{"formula": "LiYTe2", "sg": "R-3m", "xc": "HSE06", "calculated minimum direct energy gap [eV]": 2.89, "ρ [g/cm^3]": 5.11, "energy relative to competing phases [meV per atom]": -25}
{"formula": "Rb3BiF6", "sg": "P-31c", "xc": "r2SCAN", "calculated minimum direct energy gap [eV]": 5.44}
{"formula": "tetragonal Ag2HgI4", "xc": "PBE", "calculated minimum direct energy gap [eV]": 1.20, "expt.": "Ag2HgI4 (I-4): band gap 2.45 eV (nanostructure, diffuse reflectance)"}
{"formula": "KAl(SO4)2", "sg": "R-3", "xc": "HSE06", "calculated minimum direct energy gap [eV]": 8.00, "ρ [g/cm^3]": 2.69, "energy relative to competing phases [meV per atom]": -31, "expt.": "KAl(SO4)2 (P321): density 2.75 g/cm³"}
{"formula": "Mg4NiSiH4", "sg": "C2/m", "xc": "HSE06", "calculated minimum direct energy gap [eV]": 1.35}
{"formula": "BaGdFe2O5", "sg": "Pmma", "xc": "r2SCAN+U", "calculated minimum direct energy gap [eV]": 1.38}
{"formula": "half-Heusler TmNiBi", "xc": "r2SCAN", "remark": "4f levels left out", "calculated minimum direct energy gap [eV]": 0.68}
{"formula": "CsNbN2", "sg": "Fd-3m", "xc": "HSE06", "calculated minimum direct energy gap [eV]": 2.57}
{"formula": "RbAgCl4", "sg": "I4/mcm", "xc": "HSE06", "calculated minimum direct energy gap [eV]": 1.93}
{"formula": "BaO", "sg": "P6_3/mmc", "xc": "PBE", "calculated minimum direct energy gap [eV]": 2.49, "expt.": "BaO (NaCl type, Fm-3m): smallest direct gap 3.98 eV (single crystal, 2 K, direct gap at X point)"}
{"formula": "OsSiSe", "sg": "P2_1/c", "xc": "HSE06", "calculated minimum direct energy gap [eV]": 1.70}
{"formula": "KAlS2", "sg": "P2_12_12_1", "xc": "HSEsol", "calculated minimum direct energy gap [eV]": 4.82, "ρ [g/cm^3]": 2.21, "energy relative to competing phases [meV per atom]": 46}
{"formula": "Lu2TeO6", "sg": "P42/mnm", "xc": "HSE06", "calculated minimum direct energy gap [eV]": 4.70, "ρ [g/cm^3]": 8.10, "energy relative to competing phases [meV per atom]": 52}
{"formula": "KAlTe2", "sg": "Pna2_1", "xc": "HSEsol", "calculated minimum direct energy gap [eV]": 3.22, "bandgap calculated with spin–orbit coupling (SOC) [eV]": 2.96, "ρ [g/cm^3]": 3.75, "energy relative to competing phases [meV per atom]": 50}
{"formula": "Mn3Ti5O12", "sg": "P1", "xc": "r2SCAN+U", "calculated minimum direct energy gap [eV]": 0.78}
{"formula": "cubic SrF2", "sg": "Fm-3m", "xc": "r2SCAN+rVV10", "calculated minimum direct energy gap [eV]": 7.62}
{"formula": "SrCdHf2O6", "sg": "R3", "xc": "HSE06", "calculated minimum direct energy gap [eV]": 5.39}
{"formula": "Cs3AgSe", "sg": "Pnma", "xc": "HSE06", "calculated minimum direct energy gap [eV]": 1.97}
{"formula": "CsRb2As", "sg": "Pmmn", "xc": "HSE06", "calculated minimum direct energy gap [eV]": 1.28}
{"formula": "Tl4WO5", "sg": "I-4", "xc": "HSE06", "calculated minimum direct energy gap [eV]": 3.07}
{"formula": "Li3TlHg2Te4", "sg": "P-3m1", "xc": "HSE06", "calculated minimum direct energy gap [eV]": 0.61}
{"formula": "B2SeS2", "sg": "P1", "xc": "r2SCAN+rVV10", "calculated minimum direct energy gap [eV]": 2.20}
{"formula": "LuBr3", "sg": "P6_3/mmc", "xc": "HSE06", "calculated minimum direct energy gap [eV]": 4.55}
{"formula": "TlCdBr3", "sg": "Pnma", "xc": "HSE06", "calculated minimum direct energy gap [eV]": 3.63}
{"formula": "BaMgBeF6", "sg": "F-43m", "xc": "HSE06", "calculated minimum direct energy gap [eV]": 9.94}
{"formula": "Ag4TiTe4", "sg": "I-42m", "xc": "HSE06", "calculated minimum direct energy gap [eV]": 1.84}
{"formula": "LaPTe", "sg": "P21/m", "xc": "HSE06", "calculated minimum direct energy gap [eV]": 1.05, "ρ [g/cm^3]": 5.86, "energy relative to competing phases [meV per atom]": 23}
{"formula": "Al2Si5O13", "sg": "C2", "xc": "HSE06", "calculated minimum direct energy gap [eV]": 6.15}
{"formula": "Cu2Zn2Al4Te9", "sg": "P1", "xc": "HSE06", "calculated minimum direct energy gap [eV]": 2.29}
{"formula": "CeHgAsN", "sg": "P4/nmm", "xc": "HSE06", "calculated minimum direct energy gap [eV]": 0.52}
{"formula": "V2O3F", "sg": "C2/m", "xc": "r2SCAN+U", "calculated minimum direct energy gap [eV]": 0.83}
{"formula": "RbSbS2", "sg": "C2/c", "xc": "HSE06", "calculated minimum direct energy gap [eV]": 2.57}